Computed values

FePb2TaSe6 (Fm-3m) was studied in DFT-PBE, where its enthalpy of formation equals -0.18 eV/atom.

Within DFT-PBEsol, rock-salt RbBr (Fm-3m) (remark: without LO-TO splitting) is found to have a top zone-centre optical mode of 86 1/cm. Experimentally, RbBr (Fm-3m) has a highest zone-centre phonon of 88 cm⁻¹ (film, far-infrared transmission).

HfSe2 (Fm-3m) was studied in DFT-PBE, where its density of electronic states g(E) within roughly 0.2 eV on either side of the Fermi level equals 0.290 states/eV per atom and its average band velocity magnitude at EF equals 5.242 10⁵ m/s.

Within PBE+D3(BJ), HfPtS4 (P2/m) (-3.6% biaxial strain in the (100) plane, other dimensions held) is found to have a lowest Γ-point phonon frequency excluding acoustic modes (imaginary reported as negative) of -87.58 1/cm.

H (Cmmm) (applied [010]–[100] shear of +0.75%) was studied in r2SCAN+D3(BJ), where its average nearest-neighbor distance equals 0.741 angstrom, its shortest H–X distance (X in the first shell) equals 0.741 angstrom and its longest H–neighbour distance in the first coordination sphere equals 0.741 angstrom.

Within RPBE, Sr2TiNbO6 (P4/mmm) (-2% biaxial strain parallel to (001)) is found to have a computed band gap of 0.00 eV.

Hf3ZrN4 (Imm2) (+2% uniaxial strain along [010]) was studied in DFT-r2SCAN, where its longest Hf–neighbour distance in the first coordination sphere equals 2.281 angstrom and its mean transverse normal strain equals -0.360 %.

ordered W0.25Mo0.75S2 (Cm) (+1.5% axial strain in the [001] direction) was studied in PET-OMat-S+D3(BJ) (machine-learned potential), where its E(ε) − E(0) equals 2.423 meV per atom and its axial stress under uniaxial loading (tensile positive) equals 2.938 GPa.

ordered NiGe0.5Si0.5 (Pmn21) (+3% biaxial strain parallel to (001)) was studied in DFT-PBEsol, where its a equals 3.463 angstrom, its unit-cell edge length b equals 5.415 angstrom, its lattice parameter c equals 5.447 angstrom, its density equals 7.091 g/cm^3, its average nearest-neighbor distance equals 2.316 angstrom and its shortest Si–X distance (X in the first shell) equals 2.269 angstrom.

SnC (P63mc) was studied in DFT-r2SCAN, where its enthalpy of formation equals 0.69 eV/atom.

TaVO4 (P-421m) (FM) was studied in DFT (LDA), where its magnetic moment per atom equals 0.33 μB/atom.

WPb2 (P6222) (under an applied pressure of 0.5 GPa) was studied in DFT-PBE, where its a equals 5.558 angstrom, its lattice parameter c equals 7.623 angstrom, its density equals 14.61 g/cm^3, its average nearest-neighbor distance equals 2.992 angstrom, its shortest W–X distance (X in the first shell) equals 2.992 angstrom and its longest W–neighbour distance in the first coordination sphere equals 3.235 angstrom.

Within DFT-HSE06, WMoS3Te (P3m1) (-3% biaxial strain in the (0001) plane) is found to have a computed direct band gap of 1.488 eV.

AuIn (R-3m) was studied in DFT-PBE (remark: doubtful: it includes the strain energy of another functional's geometry), where its enthalpy of formation equals -0.14 eV/atom. As measured, AuIn (phase not stated) has a formation enthalpy of -10.8 kcal/mol (298.15 K).

Within rev-vdW-DF2, MoSeTe (P-3m1) (+0.5% biaxial strain parallel to (0001)) is found to have an a of 3.438 angstrom, a lattice parameter c of 13.58 angstrom, a density of 7.228 g/cm^3, an average nearest-neighbor distance of 2.611 angstrom, a shortest Mo–X distance (X in the first shell) of 2.554 angstrom and a longest Mo–neighbour distance in the first coordination sphere of 2.724 angstrom.

Within DFT-PBEsol, Ir2Pd (I4/mmm) (+1.6% biaxial strain parallel to (001)) is found to have an a of 2.764 angstrom, a lattice parameter c of 11.36 angstrom, a density of 18.79 g/cm^3, an average nearest-neighbor distance of 2.682 angstrom, a shortest Pd–X distance (X in the first shell) of 2.761 angstrom and a longest Pd–neighbour distance in the first coordination sphere of 2.764 angstrom.

Within rVV10, TlGaSSe (P-6m2) (+2% uniaxial strain along [11-20]) is found to have a cell volume per atom of 27.4 A^3/atom.

Within DFT-PBE, Co11Pd3 (P3m1) (+2.4% biaxial strain parallel to (0001)) is found to have a magnetic moment per atom of 1.40 μB/atom.

Within PW91, AuAg3In3Ga (Amm2) (-2% biaxial strain parallel to (010)) is found to have a density of electronic states g(E) within roughly 0.2 eV on either side of the Fermi level of 0.336 states/eV per atom.

A sheet of ordered W0.5Mo0.5O2 was studied in HSE06@PBE, where its ionization potential equals 6.85 eV.

monoclinic ZrO2 (P21/c) was studied in DFT-PBE (remark: doubtful: it includes the strain energy of another functional's geometry), where its energy relative to the fluorite phase equals -70.87 meV per atom.

LaOI (P4/nmm) was studied in GW (G₀W₀@PBE) (remark: doubtful), where its computed band gap equals 6.08 eV. Experiment gives it an optical gap of 4.82 eV (powder, diffuse reflectance edge).

In5Ga3Se5S3 (Pm) was studied in r2SCAN+D3(BJ), where its me* equals 0.16 m_e.

Within MACE-MPA-0 (machine-learned potential), CSi5N8 (R-3m) is found to have a bulk modulus K of 295 GPa.

Within DFT-r2SCAN, monoclinic WP2 is found to have an enthalpy of formation of -0.39 eV/atom.

Within WC, KLaCr2O6 (P4/mmm) is found to have a density of electronic states g(E) within roughly 0.2 eV on either side of the Fermi level of 0.478 states/eV per atom and a largest local spin magnetic moment μ_spin of 1.901 μB.

gamma-CuBr (F-43m) was studied in DFT-PBE (remark: without LO-TO splitting), where its top zone-centre optical mode equals 119 1/cm. Measurements on it find a highest zone-centre phonon of 138 cm⁻¹ (single crystal, 80 K, Raman).

Within DFT-PBE, Ga2NP (P3m1) (-1.5% uniaxial strain along [11-20]) is found to have a cell volume per atom of 16.0 A^3/atom.

ordered Sc0.5Al0.5N (R-3m) (R-3m ordering, 38% unlike pairs) was studied in PET-OMat-S (machine-learned potential), where its cell volume per atom equals 10.0 A^3/atom.

CdTiO3 (R32) was studied in DFT-PBEsol, where its density equals 5.871 g/cm^3, its average nearest-neighbor distance equals 2.008 angstrom, its a equals 5.431 angstrom, its lattice parameter c equals 13.84 angstrom and its average Ti-site bond length (6 nearest neighbors) equals 1.979 angstrom. When CdTiO3 (orthorhombic, Pnma) is measured, the density is 6.5 g/cm³ (298 K).

AlInGa2O6 (P-3m1) was studied in vdW-DF, where its computed band gap equals 1.74 eV.

CaIn2Si2 (P4mm) ((001) in-plane biaxial strain of +2%, no out-of-plane cell relaxation) was studied in DFT-r2SCAN, where its average nearest-neighbor distance equals 2.809 angstrom, its shortest Si–X distance (X in the first shell) equals 2.715 angstrom and its longest Si–neighbour distance in the first coordination sphere equals 3.278 angstrom.